Mn5SnBr12 in C2/m, No. 12; HSE06; calculated VBM–CBM gap 3.47 eV
VMoPt4 in P4/mmm; r²SCAN; calculated VBM–CBM gap 0.00 eV
PaPS in I4/mmm, No. 139; HSE06; calculated VBM–CBM gap 0.00 eV
AgF in I4/mmm, No. 139; HSE06; calculated VBM–CBM gap 1.06 eV [experimental value: AgF (rocksalt, Fm-3m): band gap 2.8 eV (indirect)]
Ra2GdNbO6 in Fm-3m, No. 225; HSE06; calculated VBM–CBM gap 4.41 eV
α-AgAlO2; GW (G0W0@r²SCAN); calculated VBM–CBM gap 2.95 eV [experimental value: band gap 3.2 eV (3-layer polytype, powder, diffuse reflectance)]
C12H8BrFO in Cc; HSE06; calculated VBM–CBM gap 4.29 eV
Sr2CoSbO6 in P2_1/c, No. 14; HSE06; calculated VBM–CBM gap 2.82 eV
RbTlMn2Br8 in P-3, No. 147; HSE06; calculated VBM–CBM gap 1.68 eV
MgMn3TiO8 in P1; HSE06; calculated VBM–CBM gap 2.25 eV
Y5Sn2Sb2 in Cmce; r²SCAN+rVV10; calculated VBM–CBM gap 0.00 eV
LaCeCu2O2Se2 in P4mm; r²SCAN; calculated VBM–CBM gap 0.45 eV
Cr2ZrS4 in C2/m; HSE06; calculated VBM–CBM gap 0.00 eV
Sr3FeTc2O9 in P-3m1, No. 164; HSE06; calculated VBM–CBM gap 0.00 eV
YMg3Ga2 in Immm, No. 71; r²SCAN; calculated VBM–CBM gap 0.00 eV
YMgInSe3 in Cmcm, No. 63; HSE06; calculated VBM–CBM gap 2.23 eV